Crystal; Space group; System; Functional; Theoretical VBM–CBM gap [eV]; expt.
Zn3WN4; I-42m; -3% biaxial strain in the (100) plane; HSE; 3.15; unstrained Zn3WN4 (Pmn21): band gap = 4.0 eV (powder, diffuse reflectance)
Cd3ZnS4; R3m; -; GGA-PBEsol; 1.10; -
In3Al2P5; R3m; -; GGA-PBEsol; 1.15; In3Al2P5 (alloy, P63mc): band gap = 2.23 eV (nanostructure, 300 K, photoluminescence)
hexagonal K3Bi; P63/mmc; -; HSE06@PBE; 0.59; -
MgV2S6; C2/m; -; B1WC; 1.56; -
InAuSn; I4/mmm; -; LDA; 0.00; -
Rb3ClBr2; P-3m1; on the lattice of Cs3ClBr2; WC; 4.01; -
ZnIr2Te4; Fd-3m; -; HSE; 1.06; -
Pb2ZrTiO6; Cm; -1.5% biaxial strain in the (010) plane; SCAN; 3.00; -
Cs2MoOBr5; I4mm; -; N12-SX; 2.24; -
CdHfN2; R-3m; +1.6% biaxial strain in the (0001) plane; GGA-PBEsol; 1.63; -
TiSiO4; I-4m2; -; LDA; 4.19; -
Hf2SnS3Se3; P3m1; +3% biaxial strain in the (0001) plane; LDA (VWN); 0.36; -
LaAuCuGa; R3m; -; SG4; 0.00; -
FeCd2Ag; P4/mmm; +3% biaxial strain in the (001) plane, other dimensions held; r²SCAN; 0.00; -
ZnS; P63mc; -; HISS; 3.94; ZnS (sphalerite, F-43m): band gap = 3.8 eV (p-type)